RbGdSe2 in R-3m / HSE06 / calculated least direct gap 2.81 eV
ordered MoSe0.5S1.5 in P21/m, #11 / HSE06 / calculated least direct gap 1.92 eV
MgHgTeSe in R3m / HSE06 / calculated least direct gap 1.04 eV / calculated band gap with spin-orbit coupling 0.74 eV
ZrTaOs in Imma, #74 / r²SCAN / energy of formation -0.5 eV/atom
NaGaW2O8 in P2/c, #13 / r2SCAN+U / energy of formation -2.2 eV/atom
cubic nickel oxide / Boltzmann equation in the hybrid HSE06 (remark: without scattering by spins) / ratio of the best direction's lattice thermal conductivity to the worst's at 300 K by the Boltzmann equation in HSE06 1.00 / lattice thermal conductivity in its worst direction at 300 K by the Boltzmann equation in HSE06 39.92 W/(m K) / mean lattice thermal conductivity in HSE06 at 300 K 39.92 W/(m K); vs expt.: thermal conductivity = 30 W/(m K) (300 K)
V3Mo2Ru in Cmmm, #65 / r²SCAN / volume 14 Å³/atom
Hf4ZrN5 in I4/m / r²SCAN / width of the clear window above the lowest plasmon 0.14 eV / width of the hyperbolic range of photon energy 0.00 eV / chroma C* 6 / lightness L* 97 / redness a* -1 / yellowness b* 6
Gd3SbO7 in Cmcm / r²SCAN (remark: without LO-TO splitting) / top optical phonon 770 cm-1
Y5AuTe4 in I4/m, #87 / r²SCAN / free path beyond which half of the heat is carried at 300 K by the Boltzmann equation in r2SCAN 25.7 nm / share of the heat-carrying phonons' scattering that is by four-phonon collisions at 300 K by the Boltzmann equation in r2SCAN 11.1 % / rise in the lattice thermal conductivity in r2SCAN at 300 K with one isotope of each element 1.55 %
chalcopyrite cadmium silicon phosphide, (103) face / r2SCAN+rVV10 / surface energy 1.1 J/m2
palladium silicide in I4/mmm, #139 / r²SCAN / spin polarisation of the current, negative for the minority spin 0.00 % / lowest plasma frequency of any direction 6.22 eV / highest plasma frequency of any direction 8.59 eV / resistivity times mean free path 9.9 10⁻¹⁶ Ω m² / resistivity times mean free path, along the best axis 6.7 10⁻¹⁶ Ω m² / resistivity times mean free path, along the worst axis 13.0 10⁻¹⁶ Ω m²
Rb2S5 in P212121 / a photodiode's simulation (drift-diffusion, with HSE06's gap and AMSET on r2SCAN's bands) / photodiode bandwidth 0.427 GHz / bandwidth-efficiency product 0.43 GHz / saturation current density 25.4 A/cm² / quantum efficiency at 266 nm 100 %
HfTaTc2 in Fm-3m, (110) surface / r²SCAN / work function 4.5 eV
Sr4Rh3C5 in C2/m, wavelength: 555, thickness: 200 / PBEsol / least plasma energy over polarisations 0.40 eV / ratio of the second-greatest to the greatest of the three principal plasma energies 0.57 / reflectance at 555 nm 37 % / plasmonic quality −ε1/ε2 at 555 nm 0.00 / lightness L* 68.2 / redness a* 1
Nd2SBr2 in R-3m, #166 / rev-vdW-DF2 (remark: 4f levels left out) / calculated band gap 0.0 eV
CsAuF4 in Immm, (112) surface / r²SCAN / surface energy 0.2 J/m2
TiGeSi in Cmcm, (151) surface / r²SCAN / surface energy 1.4 J/m2
antiperovskite Tm3InN / r2SCAN+rVV10, for the best-conducting or the mean polarisation / photon energy at which transitions between bands give an ε2 of 1 for the best-conducting or the mean polarisation 1.19 eV / energy of the lowest plasmon for the best-conducting or the mean polarisation 0.78 eV
Cs4Sb2O5 in Cm, #8 / HSE06 / calculated band gap 3.8 eV
Sc2AsSe in R-3m, #166 / the RPA on formation and cohesion (on r2SCAN's orbitals) (remark: from grey As) / formation energy by the RPA -1.67 eV per atom
CuAl2PSe2 in I-4m2, #119 / HSE06 / calculated band gap 2.1 eV
RbNaCd3O4 in Cm, #8, (20-3) face / r²SCAN (remark: may be polar) / surface energy 0.6 J/m2
Hg2CdTe2S in I-4m2, #119 / r2SCAN+rVV10 / energy of formation -0.3 eV/atom
La6Ni6P17 in I-43m, #217 / r²SCAN / energy of formation -1.0 eV/atom
BaCuSi in P213, #198 / rev-vdW-DF2 / volume 24 Å³/atom
AlSiTe3 in P-31m, #162 / r2SCAN+rVV10 / net moment 0.0 μB/atom
CsTaS3 in P63mc, #186 / an optimally tuned hybrid (PBE-based) / tuned share of exact exchange at short range 24.1 % / spread of the Wannier function that it's tuned on 2.72 Å²
BaY2S4 in Pnma, #62 / r²SCAN / lattice thermal conductivity along a at 300 K by the Boltzmann equation in r2SCAN 2.34 W/(m K) / lattice thermal conductivity along b at 300 K by the Boltzmann equation in r2SCAN 4.77 W/(m K) / lattice thermal conductivity along c at 300 K by the Boltzmann equation in r2SCAN 2.30 W/(m K) / free path beyond which half of the heat is carried at 300 K by the Boltzmann equation in r2SCAN 40.5 nm / mean lattice thermal conductivity with one isotope of each element at 300 K by the Boltzmann equation in r2SCAN 3.16 W/(m K) / share of the heat-carrying phonons' scattering that is by four-phonon collisions at 300 K by the Boltzmann equation in r2SCAN 4.0 %
Ga2Se5 in C2/m, #12 / r2SCAN+rVV10 / density 5.10 g/cm³ / energy above competing phases 33 meV/atom / cohesive energy 3.26 eV/atom
lead(II) oxide in Cmcm, #63 / HSE06 / calculated band gap 2.1 eV; vs expt.: PbO (litharge (α, tetragonal), P4/nmm): band gap = 1.9 eV
SrIn2Se4 in Fddd, #70 / r2SCANh / calculated least direct gap 2.72 eV / calculated band gap with spin-orbit coupling 2.61 eV / density 5.05 g/cm³ / energy above competing phases -47 meV/atom